Calculated properties

double perovskite La₂CoPtO₆, spins alternating (001) planes by DFT-HSE06 => magnetic moment per atom 0.00 μB per atom
CoInGe in P4/nmm by DFT-PBEsol => magnetic moment per atom 0.19 μB per atom
Ti₃SnO in Pm-3m by DFT-PBEsol => magnetic moment per atom 0.38 μB per atom
BaLa₂FeS₅ in I4/mcm, spins alternating (101) planes by revM06 => magnetic moment per atom 0.00 μB per atom
VPd₃ in P6₃/mmc by DFT-r2SCAN => magnetic moment per atom 0.32 μB per atom
VPdTe₄ in Cm by DFT-HSE06 => magnetic moment per atom 0.17 μB per atom
CoAu₅ in P4/mmm, +1.5% biaxial strain in the (001) plane by DFT (LDA) => magnetic moment per atom 0.28 μB per atom
NiPt₄Ag₃ in P3m1 by MS-B86bl (remark: doubtful) => magnetic moment per atom 0.17 μB per atom
Eu2O2Te in P-3m1 by PBEsol+SOC => magnetic moment per atom 2.50 μB per atom
Sr₂RuMnO₆ in P4/mbm by mBEEF => magnetic moment per atom 0.58 μB per atom
Cu₂Co₂TeO₆ in C2/m by DFT-PBEsol => magnetic moment per atom 0.51 μB per atom
MnZn₂InN in P4/mmm, on the lattice of MnCo2InN by vdW-DF2 => magnetic moment per atom 0.45 μB per atom
Sn₂MnTe₂F₂ in P-4m2 by HSEsol => magnetic moment per atom 0.00 μB per atom
Ti8CoZn3 in P4/mmm, +3% shear strain between [110] and [001] by DFT-r2SCAN => magnetic moment per atom 0.04 μB per atom
MnNiZn₄Cd₂ in P4/mmm by DFT-r2SCAN => magnetic moment per atom 0.44 μB per atom
K₅CoSeO₂ in P4/mmm by DFT-r2SCAN => magnetic moment per atom 0.22 μB per atom
MnPd5Si in P4/mmm by MS1 => magnetic moment per atom 0.59 μB per atom
VMo₃Se₆Te₂ in P3m1 by HSE06+D3(BJ) => magnetic moment per atom 0.08 μB per atom
CMn₂ in C2/m, spins 90° spiral by DFT-HSE06 => magnetic moment per atom 0.00 μB per atom
wurtz-kesterite Ag₂FeSiS₄, spins parallel by DFT (LDA) => magnetic moment per atom 0.50 μB per atom
NaNdO₂ in R-3m, at 9 GPa by optPBE-vdW => magnetic moment per atom 0.75 μB per atom
Mn2CrSiS6 in R3, on the lattice of Mn2CrGeS6 by DFT-r2SCAN => magnetic moment per atom 1.20 μB per atom
LiMgPdSn-type CrFeCoGe, -1.6% biaxial strain in the (001) plane by PBEsol+SOC => magnetic moment per atom 0.75 μB per atom [observed: unstrained CrFeCoGe (F-43m): saturation moment per atom = 0.75 μB (polycrystal, 5 K, M(H) in a PPMS)]
Fe₄PtPd in F-43m, spins up-up-down-down by AM05 => magnetic moment per atom 0.00 μB per atom